DFT results

According to PBE+D3, HgP$_{2}$ [#14] (remark: doubtful: it includes the strain energy of another functional's geometry) has a formation energy of -0.1 eV/atom.
At the HSEsol level, GaAlO$_{3}$ [#167] shows a theoretical band gap of 4.7 eV. In experiments on GaAlO3 (alloy, R-3c), the band gap is 6.45 eV (film, XPS energy-loss onset).
According to DFT-PBE, Sr2TiRuO6 [I4/m] (+1.2% biaxial strain in the (001) plane) has a density of states within about 0.2 eV of the Fermi level of 0.238 states/eV per atom, a spin polarisation near the Fermi level of -86.56 %, a largest spin moment on one atom of 1.063 μB, an energy relative to the unstrained cell of 3.177 meV/atom and a mean in-plane stress, positive in tension of 3.593 GPa.
At the DFT-PBE level, Ti$_{3}$VNi$_{2}$Al$_{6}$ [#10] shows a volume of 15 Å³/atom.
At the SevenNet-0 (machine-learned potential) level, Zn$_{2}$Sc$_{3}$AlO$_{8}$ [#166] shows a lowest optical phonon at the zone centre (negative if imaginary) of 127.7 cm⁻¹.
At the DFT-PBE level, Li2HfMoO6 [R3] (-1.5% uniaxial strain along [0001]) shows a theoretical band gap of 2.5 eV.
According to DFT-PBEsol, Ti4CN3 [R-3m] (+1.5% biaxial strain in the (0001) plane, other dimensions held) has a mean distance to the nearest neighbour of 2.129 Å, a shortest distance from Ti to its first shell of neighbours of 2.125 Å and a longest distance from Ti to its first shell of neighbours of 2.156 Å.
At the rev-vdW-DF2 level, Sn3PtSe8 [P-3m1] (-1% biaxial strain in the (0001) plane) shows a strain normal to the (0001) plane of 1.367 %.